Volume: theory against experiment

CsMoHP2O9 (P21/c). Measurements give 15.16 Å³/atom (diffraction). Calculations give 16.28 Å³/atom with HSE06, 15.58 Å³/atom with r²SCAN, 15.73 Å³/atom with PBEsol and 16.59 Å³/atom with PET-OMat-S (machine-learned potential).

NH4BAsO4F (Cc). Experiment gives 9.57 Å³/atom (293 K, diffraction). Calculations give 9.23 Å³/atom with r2SCAN+rVV10.

Ga2(HPO3)3·4H2O (P21). Measurements give 10.00 Å³/atom (293 K, diffraction). Calculations give 10.06 Å³/atom with r²SCAN.

PrAu3Al7 (R-3c). Measurements give 18.10 Å³/atom (diffraction). Calculations give 18.31 Å³/atom with r²SCAN.

MnV2O4 (Fd-3m). Measurements give 11.04 Å³/atom (diffraction). Calculations give 11.74 Å³/atom with CHGNet 0.3.0 (machine-learned potential), 11.15 Å³/atom with revPBE, 10.35 Å³/atom with PBEsol, 10.88 Å³/atom with PBE, 10.85 Å³/atom with r²SCAN, 11 Å³/atom with HSE06, 9.74 Å³/atom with LDA and 11 Å³/atom with PBE0.

C6H8O2 (C2/c). In the lab it is 9.31 Å³/atom (150 K, diffraction). Calculations give 8.775 Å³/atom with PET-OMat-S+D3(BJ) (machine-learned potential) and 8.634 Å³/atom with r2SCAN+rVV10.

Eu(SO4)(OH) (P21/c). Measurements give 11.01 Å³/atom (90 K, diffraction) and 11.05 Å³/atom (293 K, diffraction). Calculations give 11.19 Å³/atom with r²SCAN.

NaZnFe2(PO4)3 (P212121). Experiment gives 12.41 Å³/atom (293 K, diffraction). Calculations give 12.3 Å³/atom with r2SCAN+U.

GdSF (P4/nmm). Measurements give 16.75 Å³/atom (diffraction). Calculations give 16.3 Å³/atom with PBEsol, 16.6 Å³/atom with SevenNet-l3i5+D3(BJ) (machine-learned potential), 17.24 Å³/atom with MACE-MPA-0 (machine-learned potential), 16.82 Å³/atom with r²SCAN, 17.08 Å³/atom with PBE, 16.85 Å³/atom with HSE06, 16.62 Å³/atom with r2SCAN+rVV10 and 18.08 Å³/atom with vdW-DF2.

CsAgO (I4/mmm). Experiment gives 26.96 Å³/atom (diffraction). Calculations give 28.2 Å³/atom with CHGNet 0.3.0 (machine-learned potential), 25.18 Å³/atom with LDA, 28.48 Å³/atom with PBE, 26.29 Å³/atom with PBEsol, 27.81 Å³/atom with HSE06, 27.98 Å³/atom with TPSS, 26.21 Å³/atom with r2SCAN+rVV10 and 27.63 Å³/atom with PBE+D4.

C16H12Cl2CoN8 (P-1). Measurements give 11.70 Å³/atom (295 K, diffraction). Calculations give 11 Å³/atom with r2SCAN+rVV10.

RbNb2PS10 (Pc). In the lab it is 23.65 Å³/atom (293 K, diffraction). Calculations give 24.28 Å³/atom with HSEsol and 24.98 Å³/atom with r²SCAN.

GdRh (Pm-3m). Experiment gives 20.27 Å³/atom (diffraction). Calculations give 20.6 Å³/atom with r2SCANh, 20.76 Å³/atom with PBE, 19.86 Å³/atom with vdW-DF-cx, 20.73 Å³/atom with PBE0, 19.73 Å³/atom with PBEsol, 20.66 Å³/atom with HSE06, 19.88 Å³/atom with PBE+D3 and 19.55 Å³/atom with revPBE+D3.

Th3Pd5 (P-62m). In the lab it is 21.57 Å³/atom (diffraction). Calculations give 21.88 Å³/atom with r²SCAN and 21.58 Å³/atom with r2SCAN+rVV10.

C6H5IN2O2 (P-1). Experiment gives 11.78 Å³/atom (120 K, diffraction) and 12.03 Å³/atom (150 K, diffraction). Calculations give 11.32 Å³/atom with r2SCAN+rVV10.

C4H7N5O2 (P21/c). Experiment gives 9.25 Å³/atom (153 K, diffraction). Calculations give 8.76 Å³/atom with r2SCAN+rVV10.